First-principles data

La2VAlO6 [P4/mmm]
functional: GGA-PBEsol
magnetic moment: 0.17 μB/atom

rhombohedral barium metatitanate [R3m, no. 160], uniaxial [0001] strain of -1.5%, laterally clamped
functional: GGA-PBE
remark: without LO-TO splitting
highest zone-center phonon: 524 cm-1
expt.: unstrained BaTiO3 (R3m): highest zone-centre phonon = 522 cm⁻¹ (single crystal, Raman scattering)